Calculated properties

Al4N3P (Pm), +1.5% biaxial strain in the (001) plane by DFT-PBE -> volume 13 Å³/atom
AgHf₂ (I4/mmm), (001) biaxial strain, ε = -1.5% by DFT-PBEsol -> volume 20 Å³/atom
ordered Mg₀.₅Cd₀.₂₅Zn₀.₂₅O (Pm), (001) biaxial strain, ε = +1% by SevenNet-l3i5 (machine-learned potential) -> volume 14 Å³/atom
Ba₂Ge₃ (Imm2) by DFT-PBE -> volume 34 Å³/atom
Y5InN6 (P2/m) by PET-MAD-S 1.6 (machine-learned potential) -> volume 14 Å³/atom
SiO2 (Fd-3m), -2.4% uniaxial strain along [111] by DFT-PBE -> volume 17 Å³/atom; vs experiment: unstrained SiO2 (Fd-3m): volume = 15.04 Å³/atom (diffraction)
Ag₅Ge₂ (R3̄m) by DFT-PBEsol -> volume 18 Å³/atom
Bi₄La₃Pt₃ (I4̄3d) by DFT-PBEsol -> volume 26 Å³/atom
YGa3O6 (R3), -2% biaxial strain in the (0001) plane by r²SCAN+D3(BJ)-ATM -> volume 10 Å³/atom
hexagonal close-packed Al, initially HCP by DFT-PBE -> volume 17 Å³/atom; vs experiment: Al (Fm-3m): volume = 16.41 Å³/atom (diffraction)
B₂NP (R3m) by PET-MAD-S 1.6 (machine-learned potential) -> volume 9 Å³/atom
ordered Ta₀.₅Nb₀.₅C (R3̄m), under uniaxial strain of +1% in the [112̄0] direction by DFT-PBEsol -> volume 11 Å³/atom
N₄Ta₃Zr (R3̄m), under 2 GPa by DFT-PBE -> volume 11 Å³/atom
Ge₂MoSi₂Ti (C2), (100) biaxial strain, ε = +2.4% by PET-OMat-S (machine-learned potential) -> volume 15 Å³/atom
InN₃Sc₂ (Immm), under uniaxial strain of -3.6% in the [100] direction by DFT-PBE -> volume 12 Å³/atom
Sr2Hf2SiCl5 (Immm) by MACE-MPA-0 (machine-learned potential) -> volume 24 Å³/atom